Simulation summary

crystal	space group	system	functional	remark	V/N [A^3/atom]	observed
RbK2P	Fm-3m	-	DFT (PBEsol)	-	31.2	-
hexagonal STe	P6<sub>3</sub>/mmc	-	DFT (PBEsol)	-	22.0	-
tetragonal triiron boride (Fe<sub>3</sub>B)	I-42m	(100) plane strained biaxially by -2.4%	HSE06 hybrid DFT	doubtful	10.2	-
orthorhombic Ca<sub>2</sub>Cl<sub>3</sub>Cs<sub>2</sub>FH<sub>2</sub>	Cmme	-	SevenNet-0+D3(BJ) (machine-learned potential)	-	25.3	-
trigonal MgS<sub>5</sub>SeZn<sub>5</sub>	P3m1	-	DFT (PBEsol)	-	20.3	-
Fe2TeS6	P42/mnm	at 5 GPa	DFT (PBEsol)	-	17.0	-
trigonal In<sub>2</sub>Sn<sub>7</sub>	P-31m	-	r2SCAN meta-GGA	-	27.3	-
triclinic C<sub>18</sub>H<sub>18</sub>Br<sub>2</sub>N<sub>2</sub>O<sub>2</sub>	P-1	-	rVV10	-	10.0	volume = 10.70 Å³/atom (296 K, diffraction)
monoclinic Ga<sub>4</sub>S<sub>2</sub>Se<sub>3</sub>Te	Pm	-	r²SCAN+D3(BJ)	-	22.8	-
2H-molybdenum ditelluride	-	-	r²SCAN+rVV10	-	25.8	volume = 24.96 Å³/atom (diffraction)
orthorhombic carbon disulfide (CS<sub>2</sub>)	Cmce	under 2 GPa	r²SCAN+D3(BJ)	-	21.7	-
rhombohedral CSi<sub>4</sub>Sn<sub>3</sub>	R3m	-	DFT (PBEsol)	-	22.7	-
HfW4Si3C8	P3m1	-	PET-MAD-S 1.6 (machine-learned potential)	-	12.2	-
tetragonal LiNa<sub>2</sub>SbTe<sub>4</sub>	I-4	-	DFT-LDA	-	31.3	-
tetragonal GaN<sub>5</sub>Sc<sub>4</sub>	I4/m	-	r2SCAN meta-GGA	-	11.1	-
trigonal AlAs<sub>2</sub>Sb	P3m1	-	DFT (PBEsol)	-	28.0	-
trigonal Ag<sub>2</sub>BiIn<sub>5</sub>Ni<sub>2</sub>	P3m1	under 1.5 GPa	r2SCAN meta-GGA	-	20.7	-
tetragonal CuEuFS	P4/nmm	-	PET-OMat-S (machine-learned potential)	-	16.6	volume = 16.85 Å³/atom (diffraction)
C₁₂H₈Br₂AuN₄	No. 2	-	rVV10	-	12.6	-
rhombohedral Nb<sub>7</sub>Ni	R-3m	uniaxial [11-20] strain of +1%	HSE06 hybrid DFT	-	17.0	-
Cs2PbZn2S4	C2/m	-	HSE06 hybrid DFT	-	28.2	-
hexagonal As<sub>2</sub>Ba<sub>2</sub>CuLi	P-6m2	-	PET-OMat-S (machine-learned potential)	-	26.5	-
Te₂BiAsCl₂	Cm	-	r²SCAN+D3(BJ)	-	30.3	-
monoclinic Cd<sub>3</sub>MgS<sub>3</sub>Se<sub>2</sub>Zn	Cm	Cm ordered phase, 42% dissimilar pairs	SevenNet-0 (machine-learned potential)	-	25.6	-